{"compound": "jadeite (NaAlSi₂O₆)", "method": "PBEsol", "lattice constant a [Å]": 9.500, "lattice constant b [Å]": 8.613, "lattice constant c [Å]": 5.260, "lab value": "a = 9.428, b = 8.565, c = 5.226 Å (single crystal, single-crystal X-ray diffraction, on the paper's own axes)"}